r2SCAN predicts that monoclinic Hf2TiO6 in P21/c has a shear modulus G of 80 GPa and a Young modulus of 211 GPa.
r2SCAN+rVV10 predicts that triclinic Ag15GaSn7TcSe8S16 in P1 has a calculated density of 5.28 g/cc, an energy relative to competing phases of 101 meV per atom and an atomization energy per atom of 3.44 eV/atom.
HSE06 predicts that minium (Pb3O4) has a calculated band gap Eg of 2.08 eV. Experiment gives it a band gap of 2.14 eV (red lead).
HSE06 predicts that orthorhombic Zn2Be3GeSi4N10 in Pmc21 has a calculated band gap Eg of 4.91 eV.
r2SCAN gives tetragonal VNi12CuZn2 in P4/mmm an average volume per atom of 10.9 A^3/atom.
r2SCAN+rVV10 gives cubic AgIn5Se4S4 in F-43m a compression modulus of 69 GPa.
r2SCAN gives tetragonal V15TlS2 in I4/mmm (remark: the magnetic order is undecided) a largest local moment of 1.25 μ_B, a saturation magnetisation μ_0M_s of 0.02 T and a Fermi-level spin polarization magnitude of 5 %.
HSE06 predicts that monoclinic ScOI in C2/m has a calculated band gap Eg of 3.09 eV.
BEEF-vdW, on RPBE's structures predicts that the (100) surface of Ba2Ir3O10 in C2/m has an energy of adsorption Ead of oxygen at the BEEF-vdW level of 2.41 eV, a BEEF-vdW-computed energy of adsorption for OOH of 3.84 eV and a BEEF-vdW adsorption energy difference E_ads(O) − E_ads(OOH) of -1.43 eV.
r2SCAN predicts that tetragonal Rb2TaNbO6 in P4mm has a heat of formation of -2.76 eV/atom.
r2SCAN+U gives tetragonal CuB2O4 in I-4 a largest local moment of 0.73 μ_B, a saturation magnetisation μ_0M_s of 0.00 T and an energetic preference for ferromagnetism over the lowest-lying alternative ordering of -1 meV per magnetic atom.
HSE06 gives inverse spinel NiGa2O4 in P4122 a calculated band gap Eg of 3.63 eV. In experiments on NiGa2O4 (alloy, Fd-3m), the band gap is 3.8 eV (film, spectroscopic ellipsometry).
r2SCAN+rVV10 predicts that orthorhombic Cs5BiWO3 in Cmc21 has a heat of formation of -1.32 eV/atom.
r2SCAN gives a (110)-oriented surface of tetragonal W2MoN3 in P4/mmm a surface energy σ of 2.24 J m⁻².
r2SCAN+rVV10 predicts that monoclinic Nb5V7O30 in P2 has a calculated density of 4.09 g/cc, an energy relative to competing phases of 23 meV per atom and an atomization energy per atom of 6.34 eV/atom.
r2SCAN with the RPA's correction predicts that a neutral platinum vacancy in hexagonal BaPt5 in P6/mmm has a RPA-corrected platinum vacancy formation energy of 1.17 eV.
r2SCAN predicts that Ba9Sn11O30 in P1 has a magnetic moment of 0.00 μ_B/atom.
HSE06 predicts that monoclinic NaCaHO in P21/m has a calculated minimum direct energy gap of 5.22 eV.
r2SCAN gives a (01-11)-oriented surface of trigonal MnCoAs2 in P-3m1 a work function of 4.79 eV.
HSE06 predicts that monoclinic Rb2Ta2MoTeO12 in C2 has a calculated band gap Eg of 4.14 eV.
HSE06 predicts that tetragonal Ba3SiO5 in I4/mcm has a calculated band gap Eg of 5.01 eV.
HSE06 predicts that triclinic LiCr4Mo(CO)20(C2HNF2)3(CN)F2 in P1 has a calculated band gap Eg of 2.44 eV.
r2SCAN gives a (101)-oriented surface of monoclinic Zr7Nb6N15 in C2/m a surface energy σ of 1.65 J m⁻².
r2SCAN gives rhombohedral LaLu(CN2)3 in R3c a shear modulus G of 18 GPa and a Young modulus of 51 GPa.
r2SCAN predicts that orthorhombic TaNb2Re3 in Cmmm has an average volume per atom of 16.2 A^3/atom.
r2SCAN+rVV10 predicts that the (011) surface of LiSr4AgAs2Te2 in Pmmn has a surface energy σ of 0.77 J m⁻².
r2SCAN+rVV10 gives rhombohedral Bi3S4 in R-3m a magnetic moment of 0.00 μ_B/atom.
r2SCAN predicts that tetragonal Ba17Hf18N36 in P4mm (remark: the magnetic order is undecided) has a largest local moment of 0.16 μ_B, a saturation magnetisation μ_0M_s of 0.01 T, a Fermi-level spin polarization magnitude of 31 % and an energetic preference for ferromagnetism over the lowest-lying alternative ordering of 3 meV per magnetic atom.
PBE0 gives monoclinic Al24Ge5TcO48 in P2/m an average volume per atom of 9.9 A^3/atom.
derived from HSE06, and from the study of self-trapping (r2SCAN, with the carrier's self-interaction removed), with any spin-orbit correction gives rhombohedral NaCaBiWO6 in R3 a calculated Eg (incl. any SOC shift) − STH level depth of 1.39 eV.
HSE06 predicts that orthorhombic TiGe2O6 in Pbcn has a heat of formation of -2.14 eV/atom.
r2SCAN gives Li2CdSnS4 in Pmn21 a heat of formation of -1.02 eV/atom.